Computed values

We ran DFT (PBEsol) on TiO2 (Pbcn) (on the lattice of GeO2) and found that its theoretical smallest direct gap is 2.683 eV. In experiments on unstrained TiO2 (anatase, I41/amd), the smallest direct gap is 3.98 eV (experiment quoted from earlier work).
We ran DFT (PBEsol) on Mn3Fe3Sn2 (#187) (+1% biaxial strain in the (0001) plane) and found that its a-axis lattice constant is 5.446 angstrom, its unit cell dimension c is 4.162 angstrom, its density is 8.852 g/cm3, its mean NN distance is 2.503 angstrom, its distance from manganese to the closest atom in its first coordination shell is 2.437 angstrom and its longest Mn–neighbour distance in the first coordination sphere is 3.009 angstrom.
When NbTiMoN3 (#38) (+1.6% biaxial strain in the (001) plane) is calculated with DFT (r2SCAN), the longest Nb–neighbour distance in the first coordination sphere is 2.223 angstrom and the relative change in the (001) interplanar spacing is -0.741 %.
We ran DFT-LDA on Al2BN3 (#186) and found that its theoretical electronic band gap is 4.37 eV.
We ran DFT-LDA on In4NAs3 (#25) and found that its density is 6.156 g/cm3, its mean NN distance is 2.375 angstrom, its a-axis lattice constant is 4.043 angstrom, its b-axis lattice constant is 8.202 angstrom, its unit cell dimension c is 5.678 angstrom and its ⟨d⟩ from the N site to its 4 NNs is 2.219 angstrom.
We ran DFT (PBE) on TaNbCo6 (P4/mmm) (+2% uniaxial strain along [100]) and found that its DOS within ~0.2 eV of E_F is 0.948 states/eV per atom.
We ran DFT (PBE) on Ga3AlAs4 (#25) (+2% biaxial strain in the (100) plane) and found that its softest optical mode frequency at q = 0 (negative if unstable) is 72.45 1/cm.
We ran SevenNet-l3i5 (machine-learned potential) on Sr2RuSnO6 (I4/m) (remark: not the ground state; without LO-TO splitting) and found that its highest phonon wavenumber at q = 0 (without LO–TO splitting) is 705 1/cm.